Calculated properties

Crystal & Space group & Case & Functional & Remark & Result & experiment \\
\hline
InSnCu2 & P-6m2 & - & hybrid DFT (HSE06) & - & density of electronic states g(E) within roughly 0.4 eV on either side of the Fermi level 0.286 states/eV per atom & - \\
PtTiSr2O6 & P4/mcc & - & DFT (PBEsol) & - & density of electronic states g(E) within roughly 0.4 eV on either side of the Fermi level 0.313 states/eV per atom; ΔE relative to the I4/m configuration 37.35 meV per atom & - \\
Ir2ScHf & Fm-3m & - & MS-B86bl & - & density of electronic states g(E) within roughly 0.4 eV on either side of the Fermi level 0.685 states/eV per atom & - \\
TiZrCr2N4 & C2/m & magnetic configuration: parallel & DFT-LDA & - & density of electronic states g(E) within roughly 0.4 eV on either side of the Fermi level 0.438 states/eV per atom; spin polarisation near the Fermi level 1.63 %; largest local magnetic moment (spin contribution) 1.763 Bohr magnetons & - \\
SbAs & C2/c & - & DFT-LDA & doubtful: the cells may differ in a second way, such as a distortion that only some of them made, so their differences needn't come from the stated change & density of electronic states g(E) within roughly 0.4 eV on either side of the Fermi level 0.183 states/eV per atom & - \\
ScSe2 & Pmmn & - & DFT (r2SCAN) & doubtful: the cell's symmetry or starting geometry may have kept it from a lower structure & density of electronic states g(E) within roughly 0.4 eV on either side of the Fermi level 0.174 states/eV per atom & - \\
CO2 & Fm-3m & - & HISS & - & density of electronic states g(E) within roughly 0.4 eV on either side of the Fermi level 0.371 states/eV per atom & - \\
PtTbAs & F-43m & - & mBEEF & - & density of electronic states g(E) within roughly 0.4 eV on either side of the Fermi level 0.781 states/eV per atom; spin polarisation near the Fermi level -93.12 %; largest local magnetic moment (spin contribution) 5.857 Bohr magnetons & - \\
ordered Sn0.5Ge0.5C2 & P3m1 & - & DFT-LDA & - & density of electronic states g(E) within roughly 0.4 eV on either side of the Fermi level 0.227 states/eV per atom & - \\
Zn8NbMn3 & P3m1 & 15 GPa & DFT (r2SCAN) & - & density of electronic states g(E) within roughly 0.4 eV on either side of the Fermi level 0.430 states/eV per atom; spin polarisation near the Fermi level -32.79 %; largest local magnetic moment (spin contribution) 3.792 Bohr magnetons & - \\
Rh2Pt2Ni3Al7 & P4/mmm & - & DFT (PBEsol) & - & density of electronic states g(E) within roughly 0.4 eV on either side of the Fermi level 0.369 states/eV per atom; polycrystalline shear modulus in the Voigt-Reuss-Hill approximation 66.42 GPa; E_VRH 178.7 GPa; c11 251.9 GPa; c12 145.7 GPa; c13 179.2 GPa & - \\
GaNiZr4 & P4/mcc & - & SCAN+rVV10 & - & density of electronic states g(E) within roughly 0.4 eV on either side of the Fermi level 1.190 states/eV per atom & - \\
orthorhombic GeTe & - & 4 GPa & LAK & - & density of electronic states g(E) within roughly 0.4 eV on either side of the Fermi level 0.207 states/eV per atom & - \\
GaNiSe2 & Pmm2 & - & SOGGA & - & density of electronic states g(E) within roughly 0.4 eV on either side of the Fermi level 0.628 states/eV per atom & - \\
FeF2 & I4/mmm & - & PBEsol+SOC & - & density of electronic states g(E) within roughly 0.4 eV on either side of the Fermi level 0.922 states/eV per atom; largest local magnetic moment (spin contribution) 3.639 Bohr magnetons; maximum absolute m_orb over all atomic sites 0.094 Bohr magnetons & FeF2 (P42/mnm): ordered moment = 4 μB (for Fe, 23 K) \\
Mo4CrSi3 & I4/mcm & - & DFT (PBEsol) & - & density of electronic states g(E) within roughly 0.4 eV on either side of the Fermi level 0.698 states/eV per atom & - \\
PbHf5Se8 & C2/m & (100) biaxial strain, ε_∥ = +2%, ε_⊥ = 0 & r2SCAN+rVV10 & - & density of electronic states g(E) within roughly 0.4 eV on either side of the Fermi level 0.461 states/eV per atom; ΔE vs. the undeformed cell 8.720 meV per atom; average in-plane stress (tensile positive) 2.851 GPa & - \\
SnNbTi2S8 & P2/m & at the lattice parameters of Hf2NbSnS8 & r2SCAN+D3(BJ) & - & density of electronic states g(E) within roughly 0.4 eV on either side of the Fermi level 0.355 states/eV per atom & - \\
CdCrRh4Ga2 & P4/mmm & - & DFT (r2SCAN) & doubtful: the average over energy may be far from the value at the Fermi level itself, and can even change the other way & density of electronic states g(E) within roughly 0.4 eV on either side of the Fermi level 0.430 states/eV per atom & - \\
ordered Sr2Zn0.5Cd0.5 & P4/nmm & at the lattice parameters of Ba4ZnCd & vdW-DF-cx & - & density of electronic states g(E) within roughly 0.4 eV on either side of the Fermi level 0.825 states/eV per atom & - \\
Y2BaSe3 & P-3m1 & P-3m1 atomic arrangement & r2SCAN+rVV10 & - & density of electronic states g(E) within roughly 0.4 eV on either side of the Fermi level 0.391 states/eV per atom & - \\
AlGaIn6N6As2 & Cm & - & DFT (PBEsol) & - & density of electronic states g(E) within roughly 0.4 eV on either side of the Fermi level 0.105 states/eV per atom & - \\
PtAgB & P-3m1 & -3% strain along the [11-20] axis, no transverse cell relaxation & DFT (PBEsol) & doubtful: the cells may differ in a second way, such as a distortion that only some of them made, so their differences needn't come from the stated change & density of electronic states g(E) within roughly 0.4 eV on either side of the Fermi level 0.367 states/eV per atom & - \\
AuCu5Co4Hf6 & Amm2 & - & DFT-LDA & - & density of electronic states g(E) within roughly 0.4 eV on either side of the Fermi level 0.710 states/eV per atom & - \\
ZrMn6GaSi5 & P-6m2 & - & optPBE-vdW & - & density of electronic states g(E) within roughly 0.4 eV on either side of the Fermi level 0.734 states/eV per atom; spin polarisation near the Fermi level 27.94 %; largest local magnetic moment (spin contribution) 1.765 Bohr magnetons & - \\
Al2VTi3N2 & P-3m1 & ordered P-3m1 structure with 0% unlike-atom pairs & TASK & - & density of electronic states g(E) within roughly 0.4 eV on either side of the Fermi level 0.424 states/eV per atom & - \\
In8CuAuNi2 & P422 & - & DFT (r2SCAN) & - & density of electronic states g(E) within roughly 0.4 eV on either side of the Fermi level 0.406 states/eV per atom & - \\
PbZnCu2Te4 & Aem2 & at the lattice parameters of Cu2ZnGeTe4 & DFT (PBEsol) & - & density of electronic states g(E) within roughly 0.4 eV on either side of the Fermi level 0.380 states/eV per atom & - \\
HfIrSb & P4/nmm & - & DFT (PBEsol) & doubtful & density of electronic states g(E) within roughly 0.4 eV on either side of the Fermi level 0.353 states/eV per atom & - \\
Rh6ScHf3Y2 & I4mm & - & v2-sregTM & - & density of electronic states g(E) within roughly 0.4 eV on either side of the Fermi level 0.687 states/eV per atom & - \\
PtZrGe & Pnma & -0.5% biaxial strain parallel to (001) & LAK & - & density of electronic states g(E) within roughly 0.4 eV on either side of the Fermi level 0.226 states/eV per atom & - \\
Co & Fm-3m & magnetic configuration: parallel & TM & - & density of electronic states g(E) within roughly 0.4 eV on either side of the Fermi level 0.989 states/eV per atom; spin polarisation near the Fermi level -72.76 %; largest local magnetic moment (spin contribution) 1.728 Bohr magnetons & Co (cubic close-packed (fcc), nanocrystalline, Fm-3m): ordered moment = 1.8 μB (film, 21.6 nm, for Co, 300 K, SQUID magnetometry) \\